| Formula | Symmetry | Case | expt. | Theory | Remark | Calculated energy band gap [eV] |
|---|---|---|---|---|---|---|
| potassium lanthanum tin oxide (KLaSn2O6) | Fm-3m, no. 225 | - | - | HSE06@PBE | - | 2.81 |
| HTaO3 | R-3, no. 148 | - | HTaO3 (phase not stated): optical gap 4.7 eV (powder, described as N-doped, UV-vis diffuse reflectance) | HSE06@PBE | - | 4.41 |
| Ni-Zn-Pb compound Ni3Zn3Pb2 | Pmm2, no. 25 | - | - | PBE | - | 0.00 |
| LuTaO4 | P-4m2 | at 4.5 GPa | - | HSE06@PBE | - | 4.51 |
| scandium zinc indium oxide (ScZnInO4) | R3m, no. 160 | -2.4% uniaxial strain along [11-20] | - | PBE0 | - | 4.15 |
| lithium tantalum niobium oxide (Li2TaNbO6) | R-3, no. 148 | +2.4% uniaxial strain along [0001] | - | HSE06@PBE | doubtful: the k-points may have missed a band edge, or a crossing of bands | 4.84 |
| indium gallium aluminum nitride (In5GaAlN7) | R3m, no. 160 | - | - | HSE06+D3(BJ)-ATM | - | 0.90 |
| sodium chromium nitride (NaCrN2) | I-42d, no. 122 | - | - | PBEsol | - | 0.00 |
| NaAg2PS4 | P-42_1m, no. 113 | - | - | HSE06@PBE | - | 2.60 |
| lanthanum copper oxytelluride (LaCuOTe) | P4/nmm, no. 129 | - | band gap 2.4 eV (powder, optical measurement) | PBE | - | 1.23 |
| Si2C3 | I-4m2 | +3.6% shear strain between [110] and [001] | - | PBE | - | 1.12 |
| Ti-Ru-Al compound Ti2RuAl | P4/mmm, no. 123 | - | - | LDA | - | 0.00 |
| ZrSe2 | P-3m1 | -4.5% uniaxial strain along [11-20], other dimensions held | unstrained ZrSe2 (1T, P-3m1): band gap 1.2 eV | SCAN | - | 0.00 |
| In2GaP3 | Imm2 | -0.8% uniaxial strain along [010] | - | PBEsol+D3 | - | 0.93 |
| ordered Ge2.5Si0.5N4 | F-43m, no. 216 | - | - | HSE06@PBE | - | 3.04 |
| BAl2As2Sb | Cm, no. 8 | - | - | PBEsol | - | 0.00 |
| CaNbAsO6 | P312 | - | - | HSE06@PBE | - | 4.11 |
| tin monoxide (SnO) | Pmn2_1, no. 31 | - | SnO (P4/nmm): band gap 0.7 eV (indirect, optical absorption) | HSE06@PBE | - | 2.00 |
| magnesium aluminum zirconium oxide (MgAl2ZrO6) | R32, no. 155 | - | - | PBEsol | - | 3.66 |
| ordered Hf0.5Ti0.5O2 | I-4m2, no. 119 | +0.5% biaxial strain in the (110) plane | Hf0.5Ti0.5O2 (orthorhombic, Pbcn): optical gap 3.42 eV (film, annealed, indirect allowed transition, XPS Hf:Ti 0.38:0.62, optical absorption) | RPBE | - | 2.16 |
| MgCdTe2 | P-4m2 | - | - | PBE+D3(BJ) | - | 1.61 |
| zirconium nitride bromide (ZrNBr) | - | 2D form, +2% biaxial strain in its plane | - | HSE06 | - | 2.66 |
| beta-silicon nitride | - | started as P63/m | Si3N4 (amorphous): band gap 5.0 eV (approximate value) | HSE06 | - | 5.71 |
| zinc blende ZnS | F-43m, no. 216 | -2% biaxial strain in the (001) plane | unstrained ZnS (sphalerite, F-43m): band gap 3.6 eV (at Γ) | r2SCAN | - | 2.88 |
| WS2 | - | sheet, -2% biaxial strain in its plane | - | PBEsol+SOC | doubtful: so small a gap may close between the k-points | 0.04 |
| PbHgSSe | Pmm2, no. 25 | - | - | PW91 | - | 0.00 |
| molybdenum cobalt boride (MoCo2B4) | Immm, no. 71 | +3% biaxial strain in the (010) plane | - | vdW-DF-cx | - | 0.00 |
| ordered CdSe0.25Te0.75 | Cm, no. 8 | +1.2% biaxial strain in the (100) plane | - | mBJ | - | 1.58 |
| Rb4FeSbCl12 | P4/mmm, no. 123 | -3% biaxial strain in the (001) plane, other dimensions held | - | PBE | - | 0.00 |
| Ge2InGaS5 | P3m1, no. 156 | - | - | HSE06 | doubtful: the step to a band edge, which was taken from another method's bands, may not hold here | 0.33 |
| lithium niobate (LiNbO3) | R3, no. 146 | R3 order with 71% unlike pairs | LiNbO3 (R3c): optical gap 3.78 eV (single crystal, indirect, non-reduced crystal, optical absorption) | PBE | - | 2.63 |
| magnesium lanthanum titanium oxide (MgLa2TiO6) | P2_1/c, no. 14 | at 6 GPa | - | LAK | - | 3.88 |